DFT results

With DFT (PBEsol), we obtain for AgAlSeSO8 (#12) (ordering with C2/m symmetry, 100% of pairs unlike) a formation energy from the elements of -1.4 eV per atom.
Calculations on ScHI2 (#160) with rVV10 yield a formation energy from the elements of -1.2 eV per atom.
With LAK, we obtain for ScCuO3 (#57) (remark: doubtful: it includes the strain energy of another functional's geometry) a formation energy from the elements of -2.3 eV per atom.
With PET-OMat-S (machine-learned potential), we obtain for Li3MgRu4Zn4 (#8) a formation energy from the elements of 0.0 eV per atom.
With SevenNet-0 (machine-learned potential), we obtain for Fe5Pb2Ge (#139) a formation energy from the elements of 0.4 eV per atom.
With DFT (PBEsol), we obtain for BaCaPH (P63mc) a formation energy from the elements of -0.9 eV per atom.
With SevenNet-0 (machine-learned potential), we obtain for Pb5Bi2O2 (#123) (remark: doubtful: it relaxed to a cell whose proportions differ from the given one's by over 8%) a formation energy from the elements of -0.3 eV per atom.
With PET-OMat-S (machine-learned potential), we obtain for TaPt4Ni4 (#139) a formation energy from the elements of -0.3 eV per atom.
Calculations on Ga4C2SSe (I-4) with RPA@r2SCAN yield a formation energy from the elements of -0.3 eV per atom.
Calculations on IrO3 (#167) with RPA@r2SCAN yield a formation energy from the elements of -0.4 eV per atom.
Calculations on Ti5TaSb2 (#115) with DFT-LDA (remark: doubtful: it includes the strain energy of another functional's geometry) yield a formation energy from the elements of -0.4 eV per atom.
With HSE06 hybrid DFT, we obtain for CsCl-type YAs (#221) (remark: doubtful: it includes the strain energy of another functional's geometry) a formation energy from the elements of -1.2 eV per atom. Measurements on YAs (Fm-3m) find a formation enthalpy of -324 kJ/mol (298 K, thermochemical tables).
Calculations on TaZnAl2 (#139) with MS2 yield a formation energy from the elements of -0.2 eV per atom.
Calculations on RbBaAs (#189) with HSE06 hybrid DFT yield a formation energy from the elements of -0.7 eV per atom.
With r2SCAN meta-GGA, we obtain for Sc2Nb2O7 (Fd-3m) a formation energy from the elements of -3.2 eV per atom.
Calculations on W2AlInSe8 (#8) with AM05 yield a formation energy from the elements of -0.4 eV per atom.
With r2SCAN+D3(BJ)-ATM, we obtain for K2Ga3 (I4/mmm) a formation energy from the elements of -0.2 eV per atom.
With DFT-LDA, we obtain for C12H8AgN5O3 (#5) (remark: doubtful: it includes the strain energy of another functional's geometry) a formation energy from the elements of 0.0 eV per atom.
Calculations on V3Cr5 (#123) with LAK (remark: doubtful: it includes the strain energy of another functional's geometry) yield a formation energy from the elements of 0.3 eV per atom.
With r2SCAN+rVV10, we obtain for Ti2Se5S (#6) (remark: doubtful: it includes the strain energy of another functional's geometry) a formation energy from the elements of -1.0 eV per atom.
With r2SCAN meta-GGA, we obtain for AlSH (#187) a formation energy from the elements of -0.2 eV per atom.
Calculations on Cr3Pb3STe5 (Cm) with DFT (PBEsol) yield a formation energy from the elements of -0.1 eV per atom.
Calculations on Sc3InO6 (#146) with TM (remark: doubtful: it includes the strain energy of another functional's geometry) yield a formation energy from the elements of -3.1 eV per atom.
With DFT (PBEsol), we obtain for Sr5Bi2OS (#123) a formation energy from the elements of -1.6 eV per atom.